Simulation summary

In the lab, Cd(VO)2(PO4)2 (Fdd2) shows a volume of 10.93 Å³/atom (diffraction). Calculations on Cd(VO)2(PO4)2 in Fdd2 with r²SCAN+U yield a volume per atom of 10.9 A^3/atom.
Calculations on MnPt6Sn in P4/mmm with r2SCAN meta-GGA yield a volume per atom of 15.7 A^3/atom.
Calculations on BaWO4 in Cmcm with r2SCAN meta-GGA yield a volume per atom of 14.2 A^3/atom.
With r2SCAN meta-GGA, we obtain for Sr2MgIr4Ga3 in P-4m2 a volume per atom of 19.2 A^3/atom.
Calculations on SrCu(OH)4·H2O in P2/c with r2SCAN meta-GGA yield a volume per atom of 9.7 A^3/atom.
Experimentally, PrRhO3 (Pnma) has a volume of 12.13 Å³/atom (294 K, diffraction). With r2SCAN meta-GGA, we obtain for PrRhO3 in Pnma a volume per atom of 12.4 A^3/atom.
With r2SCAN meta-GGA, we obtain for ordered ScHf0.5Zr0.5 in R3m a volume per atom of 23.6 A^3/atom.
Measurements on BaLuCuFeO5 (P4mm) find a volume of 12.58 Å³/atom (diffraction). Calculations on BaLuCuFeO5 in P4mm with r²SCAN+U yield a volume per atom of 12.7 A^3/atom.
Calculations on Li4FeW2SbO12 in P1 with r²SCAN+U yield a volume per atom of 10.1 A^3/atom.
With r2SCAN meta-GGA, we obtain for CaAuAl in P-62m a volume per atom of 21.3 A^3/atom.
Calculations on V2Ni9Si in P4/mmm with r2SCAN meta-GGA yield a volume per atom of 10.8 A^3/atom.
Calculations on Ru4Ga3Sn in P4/mmm with r2SCAN meta-GGA yield a volume per atom of 14.2 A^3/atom.
Calculations on Sc4RuGa12 in Im-3m with r2SCAN meta-GGA yield a volume per atom of 16.9 A^3/atom.
Calculations on NbIr6Zn5 in Cmmm with r2SCAN meta-GGA yield a volume per atom of 14.0 A^3/atom.
With r2SCAN meta-GGA, we obtain for YSc2N in R-3m a volume per atom of 19.9 A^3/atom.
With r2SCAN meta-GGA, we obtain for V6MnRu5 in Immm a volume per atom of 13.3 A^3/atom.
With r²SCAN+rVV10, we obtain for C17H14O5S in P-1 a volume per atom of 10.0 A^3/atom.
With r2SCAN meta-GGA, we obtain for Zr6RuIr in I4/mmm a volume per atom of 20.2 A^3/atom.
Calculations on RaNp(PO4)2 in C2/c with r2SCAN meta-GGA yield a volume per atom of 13.6 A^3/atom.
With r2SCAN meta-GGA, we obtain for MgHfPt4Zn2 in P4/mmm a volume per atom of 15.6 A^3/atom.
Calculations on Ti8C4ON3 in R-3m with r2SCAN meta-GGA yield a volume per atom of 9.8 A^3/atom.
With r2SCAN meta-GGA, we obtain for MgHf2In3 in Cmmm a volume per atom of 21.3 A^3/atom.
With r2SCAN meta-GGA, we obtain for Sr2Pd3CuSb4 in P-4m2 a volume per atom of 23.3 A^3/atom.
Calculations on Rb2NbCl6 in Fm-3m with r²SCAN+rVV10 yield a volume per atom of 27.4 A^3/atom.
Calculations on Ti6IrHg in Pm-3 with r2SCAN meta-GGA yield a volume per atom of 16.4 A^3/atom.
Calculations on VRh6Zn5 in Cmmm with r2SCAN meta-GGA yield a volume per atom of 13.3 A^3/atom.
With r2SCAN meta-GGA, we obtain for Rb3La3PuO8 in R-3m a volume per atom of 20.6 A^3/atom.
With r²SCAN+rVV10, we obtain for Cs2PmUSe4 in P2/m a volume per atom of 33.8 A^3/atom.
Calculations on Rb2Pu3O8(SeO3)2 in P-1 with r²SCAN+U yield a volume per atom of 17.9 A^3/atom.
With r²SCAN+rVV10, we obtain for K2LiNp3S8 in P1 a volume per atom of 29.9 A^3/atom.
With r²SCAN+U+rVV10, we obtain for Tl2InTiBr6 in P-1 a volume per atom of 32.7 A^3/atom.
With r²SCAN+rVV10, we obtain for C14H19NO3 in Cc a volume per atom of 8.3 A^3/atom.